Q: What does MS-B86bl give for Hf2ZnN (space group R-3m) (-1.2% biaxial strain in the (0001) plane)?
A: The cell volume per atom is 15.1 A^3/atom.

Task: estimate the PBEsol0 result for NaBO₂ (space group C2/c, No. 15) (lattice fixed to that of AgBO₂).
Answer: calculated lowest direct bandgap 6.319 eV

Task: estimate the HSE06 result for K2PdO3 (space group C2/m).
Answer: enthalpy of formation -0.81 eV atom⁻¹

Task: estimate the r²SCAN result for LiInSSe (space group I2₁2₁2₁, No. 24).
Answer: lowest ω_opt(Γ) (< 0 if imaginary) 76.68 1/cm, ⟨ε∞⟩ 5.002 and zero-frequency electronic refractive index (directional average) 2.236

Q: What does PET-OMat-S (machine-learned potential) give for TaCo₂Ga (space group Fm-3m, No. 225)?
A: The cell volume per atom is 13.2 A^3/atom.
In the lab, it shows a volume of 12.99 Å³/atom (diffraction).

Task: estimate the PBEsol result for SrScPd₂Al (space group I-4m2, No. 119).
Answer: C33 115.6 GPa, C44 21.33 GPa, Drude plasma energy ħω_p averaged over directions 3.702 eV, unscreened plasma energy in the basal plane 3.827 eV, c-axis Drude plasma frequency 3.440 eV and orientation-averaged ρλ product 15.82 10⁻¹⁶ Ω m²

Task: estimate the HSE06 result for PtGaGe (space group F-43m).
Answer: compression modulus 131 GPa

Q: What does LDA give for MgPd₂ (space group Fd-3m, No. 227) (remark: doubtful)?
A: The DOS within ~0.2 eV of EF is 0.586 states/eV per atom.

Task: estimate the HISS+SOC result for KAuCl₂ (space group P6₃/mmc, No. 194).
Answer: calculated lowest direct bandgap 5.388 eV, Voigt–Reuss–Hill shear modulus 1.90 GPa, modulus of elasticity (Hill average) 5.37 GPa, C11 11.46 GPa, C12 6.89 GPa and C13 10.40 GPa

Task: estimate the r²SCAN result for NaLiZn₂I₆ (space group Cm, No. 8).
Answer: enthalpy of formation -1.11 eV atom⁻¹

Q: What does r2SCAN+D3(BJ) give for CTe₂ (space group Ibam, No. 72)?
A: The lowest ω_opt(Γ) (< 0 if imaginary) is 35.58 1/cm.

Task: estimate the MACE-MPA-0 (machine-learned potential) result for Al₃BP₃As (space group Pmm2, No. 25).
Answer: compression modulus 89 GPa

Q: What does BLYP give for K₂CrO₂ (space group P-3m1, No. 164)?
A: The DOS within ~0.2 eV of EF is 0.263 states/eV per atom, the spin polarization around the Fermi energy is 36.78 % and the maximum atom-resolved spin moment is 2.917 μB.

Q: What does v2-sregTM give for V₄GaSn (space group P4/mmm, No. 123) (lattice fixed to that of V₄GaGe)?
A: The DOS within ~0.2 eV of EF is 0.660 states/eV per atom.

Task: estimate the PET-MAD-S 1.6 (machine-learned potential) result for MgSi₂O₅ (space group Cmcm, No. 63).
Answer: compression modulus 187 GPa

Task: estimate the r²SCAN result for AgGaSi₅ (space group P4/mmm, No. 123) (lattice fixed to that of AgGaAl₅).
Answer: calculated Eg 0.00 eV

Q: What does r²SCAN give for Sr4Ir4AlGaSi2 (space group I4mm)?
A: The DOS within ~0.4 eV of EF is 0.457 states/eV per atom, the maximum phonon frequency at Γ (simulation cell) is 377.7 1/cm and the excess enthalpy over a mechanical mixture of P4mm Sr₂Ir₂GaSi and P4mm Sr₂Ir₂AlSi is -0.428 meV atom⁻¹.

Q: What does r2SCAN+rVV10 give for Mo₂O₂BrCl₇ (space group P1, No. 1) (remark: doubtful)?
A: The harmonic mean of the directional hole effective masses is 6.704 m₀.

Q: What does LDA give for InAl₃AsSb₃ (space group R3m, No. 160)?
A: The lowest ω_opt(Γ) (< 0 if imaginary) is 38.54 1/cm.

Task: estimate the r²SCAN result for fcc Pd.
Answer: EPC constant λ 0.394 and electron mean free path at 300 K 7.693 nm

Task: estimate the LDA result for MgCd₂HgSe₄ (space group I-42m, No. 121) (-2.4% equibiaxial strain in (001)).
Answer: cell volume per atom 26.9 A^3/atom

Q: What does PET-OMAD-S (machine-learned potential) give for Y₂ZnAl (space group Amm2, No. 38)?
A: The enthalpy of formation is -0.36 eV atom⁻¹.

Task: estimate the PBEsol result for Ca3Al2Te6 (space group R3) (remark: doubtful).
Answer: ε(0) 12.4

Q: What does r2SCAN+D3(BJ) give for InGa₂TeSe₂ (space group P3m1, No. 156) (+3.6% equibiaxial strain in (0001)) (remark: without LO-TO splitting)?
A: The highest Γ-point phonon frequency is 278 1/cm.